{"formula": "Cs3BiSbBr9", "sg": "P3m1, no. 156", "case": "sheared by +2.25% between the [11-20] and [1-100] axes", "xc": "HSE06@PBE", "calculated bandgap [eV]": 2.75}
{"formula": "tetragonal GeS2", "sg": "I-42d", "xc": "HSEsol", "calculated bandgap [eV]": 3.44, "expt.": "GeS2 (amorphous): optical gap 3.07 eV (298 K, Tauc gap)"}
{"formula": "SiGe5", "sg": "I-4m2, no. 119", "case": "at a pressure of 4.5 GPa", "xc": "GW (G0W0 from PBE)", "calculated bandgap [eV]": 0.81}
{"formula": "AsAlO3", "sg": "R3m", "case": "at 3 GPa", "xc": "HSE06@PBE", "calculated bandgap [eV]": 5.39}
{"formula": "sodium lanthanum titanate", "sg": "I-42m, no. 121", "case": "ε_biax = +2.4% in the (100) plane", "xc": "HSE06", "calculated bandgap [eV]": 3.28}
{"formula": "strontium cerate", "sg": "P3m1, no. 156", "case": "ε_biax = -1.5% in the (0001) plane", "xc": "r2SCAN", "calculated bandgap [eV]": 2.29}
{"formula": "SC16 aluminum arsenide", "xc": "SCAN", "calculated bandgap [eV]": 0.71, "expt.": "AlAs (F-43m): band gap 2.16 eV"}
{"formula": "Na2CaH2Cl2", "sg": "P4/mmm", "xc": "HSE06@PBE", "calculated bandgap [eV]": 3.82}
{"formula": "ordered GdGa0.5Al0.5O3", "sg": "R-3, no. 148", "xc": "PBEsol+U", "calculated bandgap [eV]": 4.52}
{"formula": "zirconium trichloride", "sg": "P63/mcm, no. 193", "case": "ε_biax = -2.4% in the (10-10) plane", "xc": "LDA", "calculated bandgap [eV]": 0.00}
{"formula": "cubic trivanadium silicide", "case": "(111) biaxial strain, ε∥ = -3%, ε⊥ = 0", "xc": "AM05", "calculated bandgap [eV]": 0.00, "expt.": "unstrained V3Si (Pm-3n): band gap 0 eV (a metal, no gap)"}
{"formula": "lutetium gallium aluminum oxide (LuGa2AlO6)", "sg": "R3, no. 146", "case": "R3 configuration, 46% heteroatomic pairs", "xc": "HSE06@PBE", "calculated bandgap [eV]": 5.22}
{"formula": "H12CuGeN2O6", "sg": "P-1, no. 2", "case": "lattice fixed to that of H12CuSnN2O6", "xc": "PBEsol+D3", "calculated bandgap [eV]": 0.70}
{"formula": "aluminum arsenate", "sg": "I-4, no. 82", "case": "uniaxial [001] strain of -3%", "xc": "HSE06@PBE", "calculated bandgap [eV]": 6.40}
{"formula": "AgGaS2", "sg": "I-42d", "case": "on the lattice of AgGaSe2", "xc": "HSE06@PBE", "calculated bandgap [eV]": 1.69, "expt.": "unstrained AgGaS2 (chalcopyrite, I-42d): band gap 2.55 eV"}
{"formula": "ordered PbZr0.5Ti0.5O2S", "sg": "I4mm, no. 107", "xc": "HSE06", "calculated bandgap [eV]": 2.25}